DFT results

According to HSE06, strontium tetraborate (space group #31) has a calculated widest gap in the density of states around EF of 9.185 eV and a calculated HOMO-LUMO gap of 9.185 eV. Experiment gives SrB4O7 (Pmn21) an optical gap of 10.33 eV (orthorhombic Pmn21, optical absorption edge).

According to PBEsol, Pb substituting for Li (site 1 of 2) in Li2MgMnF6 (space group R3) (1 in 8) has a calculated widest gap in the density of states around EF of 1.235 eV and a calculated HOMO-LUMO gap of 0.888 eV.

At the CAM-B3LYP level, In on the Sr site (In_{Sr}) in Sr6GeO8 (space group #225) (In doping level: 8.33%) shows a calculated widest gap in the density of states around EF of 3.119 eV and a calculated HOMO-LUMO gap of 0.000 eV.

At the PBEsol level, Cd on the W site (Cd_{W}) (site 2 of 2) in monoclinic tungsten trioxide (space group #14) (substituted fraction x = 1/8) (remark: doubtful) shows a calculated widest gap in the density of states around EF of 0.842 eV. Experimentally, undoped WO3 (P21/c) has a band gap of 2.7 eV.

At the DD-r2SCANH level, S on the Br site (S_{Br}) (site 2 of 2) in FeZrBr6 (space group #12) (substituted fraction x = 1/24) (remark: doubtful) shows a calculated widest gap in the density of states around EF of 1.759 eV.

At the LDA level, Ir substituting for Sn in pyrite-type SnO2 (space group Pa-3) (1 in 8) shows a calculated widest gap in the density of states around EF of 0.476 eV and a calculated HOMO-LUMO gap of 0.000 eV. In experiments on SnO2 (P42/mnm), the band gap is 3.6 eV (n-type).

At the HISS level, chalcopyrite CdSnP2 (space group I-42d) shows a calculated widest gap in the density of states around EF of 1.663 eV and a calculated HOMO-LUMO gap of 1.663 eV. Experimentally, it has a band gap of 1.14 eV.

According to PBEsol, a neutral interstitial H atom (H_{i}) in K2CdPbO4 (space group #10) (32-atom host supercell) has a calculated widest gap in the density of states around EF of 1.006 eV and a calculated HOMO-LUMO gap of 0.000 eV.

At the PBEsol level, CuPS3 (space group #136) shows a calculated widest gap in the density of states around EF of 1.149 eV and a calculated HOMO-LUMO gap of 1.149 eV. Measurements on CuPS3 (P42/mnm) find a band gap of 2.2 eV (298 K, UV-vis diffuse reflectance).

At the DD-r2SCANH level, Ra on the Rb site (Ra_{Rb}) (site 1 of 2) in rubidium hexafluorogermanate (space group #186) (substituted fraction x = 1/8) shows a calculated widest gap in the density of states around EF of 5.586 eV, a calculated HOMO-LUMO gap of 4.738 eV, a net spin magnetic moment per cell of 1 Bohr magnetons and a maximum spin magnetic moment on a single atom of 0.307 Bohr magnetons.

At the HSE06 level, S on the P site (S_{P}) in CdSnPAs (space group #1) (substituted fraction x = 1/10) shows a calculated widest gap in the density of states around EF of 0.558 eV and a calculated HOMO-LUMO gap of 0.000 eV.

At the HSE06 level, Se on the Te site (Se_{Te}) in Ga4SnSb2Te (space group #121) (substituted fraction x = 1/4) shows a calculated widest gap in the density of states around EF of 0.586 eV and a calculated HOMO-LUMO gap of 0.586 eV.

According to GW (G0W0 from r2SCAN), orthorhombic ZnGeN2 (space group Pna21) has a calculated widest gap in the density of states around EF of 3.275 eV and a calculated HOMO-LUMO gap of 3.275 eV. When ZnGeN2 (Pna21) is measured, the band gap is 3.2 eV (powder, diffuse reflectance at room temperature).

According to r2SCAN, In substituting for Ta in ferroelectric LiTaO3 (space group R3c) (1 in 8) has a calculated widest gap in the density of states around EF of 3.521 eV and a calculated HOMO-LUMO gap of 0.422 eV. In experiments on undoped LiTaO3 (R3c), the band gap is 4.7 eV.

According to LDA, ZnCd3Se4 (space group #215) has a calculated widest gap in the density of states around EF of 0.416 eV and a calculated HOMO-LUMO gap of 0.416 eV.

According to HSE06, Ta on the Lu site (Ta_{Lu}) in lutetium pyrosilicate (space group #12) (substituted fraction x = 1/6) has a calculated widest gap in the density of states around EF of 4.445 eV, a calculated HOMO-LUMO gap of 1.695 eV and a net spin magnetic moment per cell of 2 Bohr magnetons. As measured, undoped Lu2Si2O7 (C2/m) has an optical gap of 7.15 eV (10 K, exciton peak in synchrotron VUV luminescence excitation).